Calculated properties

Calculations on Fe7Ga in I4/mmm with MACE-MPA-0 (machine-learned potential) (remark: without LO-TO splitting) yield an ω_max(Γ) of 254 cm-1.

Calculations on Na2CdCl4 in Cmmm with r2SCAN+D3(BJ) yield a mean atomic volume of 24.1 Å³/atom.

Calculations on ZnInGaTe4 in I-4 with PET-OMAD-S (machine-learned potential) yield an enthalpy of formation of -0.33 eV per atom.

Calculations on CoNiSn2 in P-3m1 with LDA yield an enthalpy of formation of -0.23 eV per atom.

Calculations on SrZnGaGe2 in I-4m2 with r2SCAN yield a product of resistivity and electron mean free path in the ab plane of 15.87 10⁻¹⁶ Ω m², a ρ0λ along c of 39.83 10⁻¹⁶ Ω m² and a Poisson's ratio (Voigt–Reuss–Hill average) of 0.355.

Calculations on V3CN2 in Ima2 (fixed Ta3CN2 cell) with PBEsol yield a mean density of states in a window of roughly ±0.4 eV centred on EF of 0.442 states/eV per atom.

Calculations on α-Ta2C in P-3m1 (+1.2% shear strain between [11-20] and [1-100]) with rSCAN yield a mean density of states in a window of roughly ±0.2 eV centred on EF of 0.234 states/eV per atom.

With r2SCAN+SOC, we obtain for BaPdInZn2 in I4mm a mean atomic volume of 23.5 Å³/atom.

With HSE06, we obtain for Ca2ScAgO4 in P4/mmm an enthalpy of formation of -2.48 eV per atom.

Calculations on In4Bi in P-3m1 (+1.6% uniaxial strain along [1-100], other dimensions held) with LDA yield a theoretical energy band gap of 0.00 eV.

With HSEsol, we obtain for omega-phase titanium (under uniaxial strain of +1.5% in the [0001] direction, other dimensions fixed) a theoretical energy band gap of 0.00 eV. Measurements on unstrained Ti (P63/mmc) find a band gap of 0 eV (a metal, no gap).

Calculations on Heusler ScCo2Sn (5 GPa) with PET-OMat-S (machine-learned potential) yield a min. optical phonon freq. at Γ (imag. as negative) of 194.4 cm-1.

Calculations on Ba3V2O8 in R-3m with HSE06 yield a theoretical lowest direct band-gap energy E_dir of 5.649 eV. When it is measured, the band gap is 3.57 eV (powder, UV-vis diffuse reflectance).

Calculations on lithium peroxide in P-62m (under uniaxial strain of +2% in the [1-100] direction) with PBEsol (remark: without LO-TO splitting) yield an ω_max(Γ) of 893 cm-1. Measurements on unstrained LiO (P63/mmc) find a highest zone-centre phonon of 790 cm⁻¹ (powder, Raman).

Calculations on NaLiCdO2 in P3m1 with r2SCAN0+SOC yield a theoretical energy band gap of 3.44 eV.

Calculations on La4NiAl3 in Pmm2 (fixed La4NiGa3 cell) with r2SCAN (remark: without LO-TO splitting) yield an ω_max(Γ) of 358 cm-1.

Calculations on monoclinic HfO2 in P21/c (+4.5% shear strain between [100] and [010]) with PBEsol yield a min. optical phonon freq. at Γ (imag. as negative) of 106.2 cm-1, an average ε∞ of 4.952 and a directionally averaged long-wavelength refractive index of 2.225. In the lab, HfO2 (monoclinic, P21/c) shows a refractive index of 1.88 (film, at 630 nm, sputtered 120 min, 410 nm thick, spectrophotometry). In the lab, unstrained HfO2 (phase not stated) shows an electronic permittivity of 4 (from refractive index squared).

Calculations on BeAgVO4 in I-4 with PBEsol yield a theoretical energy band gap of 1.92 eV.

With LDA, we obtain for In3AlAs2SbP in Cm a mean atomic volume of 26.9 Å³/atom.

Calculations on ilmenite-type lithium niobate in R-3 ((0001) plane strained biaxially by +1%) with r2SCAN yield a mean atomic volume of 11.3 Å³/atom. Measurements on unstrained LiNbO3 (R-3) find a volume of 11.26 Å³/atom (diffraction).

With AM05, we obtain for Zn3Y2Mn in P4/mmm a magnetic moment per atom of 0.51 Bohr magnetons per atom.

Calculations on niobium disulfide in R-3m (0.5 GPa) with LDA yield a mean density of states in a window of roughly ±0.2 eV centred on EF of 0.625 states/eV per atom and a Fermi velocity averaged over the Fermi surface of 4.272 10⁵ m/s.

With r2SCAN, we obtain for PdPt3 in I4/mmm (on the lattice of PdCu3) an avg. NN distance rNN of 2.585 Å and a mean distance d_avg of the 12 nearest atoms from the Pt site of 2.598 Å.

Calculations on CdGaSbTe in R3m (+2.25% biaxial strain parallel to (0001), zero out-of-plane strain) with SevenNet-0 (machine-learned potential) yield an energy difference ΔE with respect to the unstrained lattice of 7.097 meV/atom and a half-trace of the in-plane stress tensor (compression negative) of 1.469 GPa.

Calculations on Pb2SnSTeSe in C2 with r2SCAN yield a theoretical energy band gap of 0.39 eV.

With LDA+U, we obtain for VH4O2Cl2 in C2/m (remark: not the ground state) a maximum local spin moment of 2.176 μ_B.

Calculations on HfRu2Ge in Fm-3m with LDA yield a mean atomic volume of 14.5 Å³/atom.

Calculations on Ta2RuAl3 in P63/mmc with r2SCAN yield an enthalpy of formation of -0.50 eV per atom.

With r2SCAN, we obtain for CaRhO6Cl in P312 (remark: doubtful: two programs disagree under PBEsol) an effective mass of electrons of 2.65 m0.

Calculations on TaNb2 in Cmmm with r2SCAN+D3(BJ) yield a mean density of states in a window of roughly ±0.2 eV centred on EF of 1.374 states/eV per atom.

Calculations on Zr5Ni3 in P4/mmm with PET-OMat-S (machine-learned potential) yield an enthalpy of formation of -0.29 eV per atom.

With PBEsol, we obtain for VPd3Au2 in Cmmm (remark: not the ground state) a bulk modulus B of 189 GPa.